In the lab, unstrained In6WO12 (R-3) shows a volume of 12.19 Å³/atom (diffraction).
Q: What does SevenNet-l3i5+D3(BJ) (machine-learned potential) give for the indium tungsten oxide In6WO12 [R-3, no. 148] (uniaxial [1-100] strain of +1%)?
A: The volume is 12.7 Å³ per atom.